{"formula": "(11-20) chromium mononitride surface", "sg": "P63/mmc, No. 194", "case": "thickness t = 6.6 Å", "xc": "GGA-PBEsol", "remark": "doubtful", "calculated band gap [eV]": 0.00}
{"formula": "MgY3Rh8", "sg": "Cm", "case": "neutral Rh vacancy (site 1 of 4), 36-atom cell, from the pure elements", "xc": "MACE-MPA-0 (machine-learned potential)", "defect formation enthalpy ΔHf [eV]": 1.77}
{"formula": "rock-salt SnTe", "sg": "Fm-3m", "case": "(11-20) surface, 4.4 Å film", "xc": "vdW-DF2", "remark": "doubtful: it includes the strain energy of another functional's geometry", "surface energy per unit area [J/m2]": 0.14}
{"formula": "AlB2", "sg": "P6/mmm", "case": "Hf substituting for Al, 1 in 18", "xc": "AM05", "density of states within about 0.4 eV of the Fermi energy [states/eV per atom]": 0.114}
{"formula": "La2Pt3HgSn4", "sg": "P-4m2, No. 115", "xc": "GGA-PBEsol", "cell volume per atom [Å³/atom]": 22.9}
{"formula": "HfTa3V4C8", "sg": "Pm, No. 6", "case": "point defect Hf_Ta⁰ (site 1 of 3), 32-atom host supercell, chemical potentials taken from the elemental phases", "xc": "PET-OMat-S (machine-learned potential)", "defect formation enthalpy ΔHf [eV]": -0.63}
{"formula": "LaPd4Zn", "sg": "Cmmm, No. 65", "case": "point defect V_Pd⁰ (8-fold site), simulation box of 36 atoms", "xc": "GGA-PBEsol", "density of states within about 0.4 eV of the Fermi energy [states/eV per atom]": 0.385}
{"formula": "HfSeHBr", "case": "sheet", "xc": "HISS", "remark": "doubtful", "CBM depth below vacuum [eV]": 3.65}
{"formula": "Pt3Au", "sg": "P4/mmm, No. 123", "xc": "HSE", "remark": "doubtful: it includes the strain energy of another functional's geometry", "formation enthalpy [eV atom⁻¹]": 0.02}
{"formula": "TiPtAu", "case": "(001) surface slab, about 8 Å thick, orientation given in the ordered crystal's axes, with silver in place of the outermost gold", "xc": "HSE", "density of states within about 0.2 eV of the Fermi energy [states/eV per atom]": 0.586}
{"formula": "cubic BaSnO3", "sg": "Pm-3m", "experiment": "shear modulus = 99.9 GPa (ceramic, 298 K, 95% dense), Young's modulus = 244 GPa (powder, ultrasonic pulse-echo), Poisson's ratio = 0.22 (cubic, ceramic, 298 K, about 95% dense, derived from measured E and G), longitudinal speed of sound = 6.373 km/s (polycrystal, 95% dense, ultrasonic pulse-echo), transverse speed of sound = 3333 m/s, or 3.333 km/s (cubic, single crystal, 298 K), Debye temperature = 497 K (single crystal, calorimetric, flux-grown, undoped)", "xc": "r²SCAN", "remark": "doubtful: two programs disagree under PBEsol", "isotropic shear modulus μ (Hill approximation) [GPa]": 103.9, "Hill-averaged Young's modulus [GPa]": 256.2, "VRH Poisson's ratio": 0.233, "longitudinal sound velocity vl (polycrystalline) [km s⁻¹]": 6.465, "isotropic aggregate VS [km s⁻¹]": 3.816, "elastic-constant Debye temperature TD [K]": 520.4}
{"formula": "CuHg2InS4", "sg": "Pmn21", "case": "Ge substituting for In, 1 in 4", "xc": "LDA", "substitution energy [eV]": 1.45}
{"formula": "Ti3Mo3Ge2Si", "sg": "P31m", "case": "neutral Ti-on-Ge antisite, 27-atom cell", "xc": "r²SCAN", "average outward movement of the atoms coordinating the defect site [Å]": 0.054, "largest displacement of a host atom [Å]": 0.231}
{"formula": "ZrTiPd2", "case": "(110) film, about 13 Å thick (on the ordered crystal's own axes), with Pt for the outermost Pd", "xc": "GGA-PBEsol", "average nearest-neighbor distance [Å]": 2.671, "thickness t measured between outermost atomic centres [Å]": 11.12, "substituent–host NN distance in the slab [Å]": 2.502}
{"formula": "HfTaS2Te2", "sg": "P3m1, No. 156", "case": "point defect Br_Te (next to 3 Ta), 25% Br substitution", "xc": "r²SCAN", "density of states within about 0.4 eV of the Fermi energy [states/eV per atom]": 0.436}
{"formula": "AgAl", "sg": "C2/m", "case": "neutral O interstitial, 24-atom cell", "xc": "vdW-DF3-opt1", "density of states within about 0.4 eV of the Fermi energy [states/eV per atom]": 0.261}
{"formula": "(001) Na2CdSiSe4 surface", "sg": "I-42m, No. 121", "case": "thickness t = 9.9 Å", "xc": "HSE", "E_vac − E_VBM [eV]": 6.02}
{"formula": "(100) YGe surface", "sg": "Pnma, No. 62", "case": "thickness t = 3.9 Å", "xc": "GGA-PBEsol", "surface energy per unit area [J/m2]": 1.70}
{"formula": "HfMoSn2Se8", "case": "Ga substituting for Sn in a sheet, 1 in 6", "xc": "r²SCAN", "remark": "doubtful: the cells may differ in a second way, such as a distortion that only some of them made, so their differences needn't come from the stated change", "workfunction [eV]": 5.69}
{"formula": "ilmenite nickel titanium oxide", "case": "point defect Bi_Ti, 12.5% Bi substitution", "xc": "GGA-PBEsol", "remark": "not the ground state", "M_tot per cell [μB]": 15.02, "highest spin moment of any atom [μB]": 1.495}
{"formula": "Li2MgGeS4", "sg": "I-4", "case": "Al substituting for Ge, 1 in 5", "xc": "HSE", "calculated largest gap near EF [eV]": 3.782, "calculated occupied-unoccupied gap [eV]": 0.000, "M_tot per cell [μB]": 1, "highest spin moment of any atom [μB]": 0.133}
{"formula": "Ga2AlAsTeS2", "sg": "Cm, No. 8", "xc": "rSCAN", "remark": "doubtful: it includes the strain energy of another functional's geometry", "formation enthalpy [eV atom⁻¹]": -0.65}
{"formula": "HfSnS2Te2", "sg": "Cm, No. 8", "case": "point defect Sb_Te (site 3 of 3), 1 out of 12", "xc": "HSE", "remark": "doubtful: the average over energy may be far from the value at the Fermi level itself, and can even change the other way", "density of states within about 0.4 eV of the Fermi energy [states/eV per atom]": 0.161}
{"formula": "Al7P2As5", "sg": "I-4m2, No. 119", "case": "point defect P_i⁰, simulation box of 70 atoms", "xc": "r2SCAN+D4", "M_tot per cell [μB]": 1, "highest spin moment of any atom [μB]": 0.282}